Simulation summary

## LiCNi₃ (Pm3̄m, No. 221)
PBE results
K0: 162 GPa

## NbW₂C₂N (P3m1, No. 156), +3% biaxial strain in the (0001) plane, other dimensions held
LDA results
mean distance to the closest neighbouring atom: 2.211 Å
min. N–1NN distance: 2.201 Å
longest N–neighbour distance in the first coordination sphere: 2.284 Å

## WSSe (P3̄m1, No. 164)
HSE06 results
computed smallest valence-to-conduction band gap at the same k-point: 2.304 eV
measured: WSSe (alloy, P63/mmc): optical gap 1.77 eV (1 layer, micro-photoluminescence peak)

## Sr₂VMnO₆ (P4/mmm, No. 123)
CHGNet 0.3.0 (machine-learned potential) results
volume: 11.9 Å3/atom

## ZnCrSi (C2)
PBEsol results
mean first-shell distance at the Zn site: 2.638 Å

## scheelite hafnium germanate, -1% uniaxial strain along [100]
PBE results
remark: doubtful
CBM effective mass: 0.72 mₑ

## Mn₂PCl (R3̄m, No. 166), at 4.5 GPa
PBE results
largest local magnetic moment (spin contribution): 3.523 Bohr magnetons

## Zr₃V₂N₅ (R3̄m, No. 166), at 15 GPa
PBEsol results
lattice parameter along the a axis: 3.066 Å
c-axis length: 36.74 Å
ρ_calc: 7.421 g/cm3
mean distance to the closest neighbouring atom: 2.126 Å
Zr-site bond length averaged over the 6 nearest neighbours: 2.205 Å

## TiNbAlC (P6₃mc, No. 186)
optB88-vdW results
computed band-gap energy: 0.00 eV

## Si₄SSe₇ (C2, No. 5)
SevenNet-l3i5 (machine-learned potential) results
E_form: -0.46 eV atom⁻¹

## InAlSb₂ (P4̄m2, No. 115)
LDA results
G_VRH: 25.59 GPa
aggregate Young's modulus Y (VRH): 65.81 GPa
elastic constant C11: 90.98 GPa
elastic constant C12: 24.11 GPa
elastic constant C13: 39.63 GPa

## NdIr₃B₂ (P6/mmm, No. 191), +2.4% uniaxial strain along [11-20]
PBEsol results
c-axis length: 2.888 Å
ρ_calc: 15.29 g/cm3
mean distance to the closest neighbouring atom: 2.299 Å
min. B–1NN distance: 2.177 Å
longest B–neighbour distance in the first coordination sphere: 2.189 Å
average lateral strain: -0.635 %

## GeTi2O6 (C222)
PBEsol results
remark: doubtful
orientationally averaged effective hole mass (harmonic average): 2.286 mₑ

## Hf4ZrS10, sheet, +2% uniaxial strain in its plane, at right angles to a shortest lattice vector
PBE results
E_vac − E_VBM: 6.38 eV

## monoclinic selenium (P2₁/c, No. 14)
PBE0@PBE results
computed smallest valence-to-conduction band gap at the same k-point: 2.663 eV
measured: band gap 1.74 eV (β)

## Ti₂NbTaSi₄ (Pmmm, No. 47)
PBE results
lattice parameter along the a axis: 3.577 Å
lattice constant b: 4.551 Å
c-axis length: 7.538 Å
ρ_calc: 6.522 g/cm3
mean distance to the closest neighbouring atom: 2.581 Å
min. Si–1NN distance: 2.562 Å

## magnesium antimonate (P4₂/mnm, No. 136)
PBEsol results
lattice parameter along the a axis: 4.678 Å
c-axis length: 9.315 Å
ρ_calc: 5.927 g/cm3
mean distance to the closest neighbouring atom: 2.002 Å
measured: a = 4.653, c = 9.238 Å (bystromite (tetragonal), 300 K, powder XRD full-profile refinement), density 5.7 g/cm³ (bystromite)

## MgVAsO6 (Cm), at 4.5 GPa
PET-OMAD-S (machine-learned potential) results
volume: 10.4 Å3/atom

## Ge3S5Se, sheet, on the lattice of Sn3S5Se
PBE results
remark: doubtful
E_vac − E_VBM: 6.54 eV

## SnGe₂SiO₈ (Immm, No. 71)
SevenNet-0 (machine-learned potential) results
E_form: -1.84 eV atom⁻¹

## MoReS₂Se₂, 2D sheet
LDA+SOC results
DOS within ~0.2 eV of EF: 0.520 states/eV per atom

## α-quartz silica, +2% uniaxial strain along [1-100]
non-SCC DFTB (tight binding) results
lowest ω_opt(Γ) (< 0 if imaginary): 100.4 cm^-1

## SnPtSe₄, 2D sheet, +1.2% uniaxial strain in its plane, at right angles to a shortest lattice vector
LDA results
E_vac − E_VBM: 5.57 eV

## Sn₃HfF₁₀ (Pmmm, No. 47)
SevenNet-0 (machine-learned potential) results
E_form: -2.66 eV atom⁻¹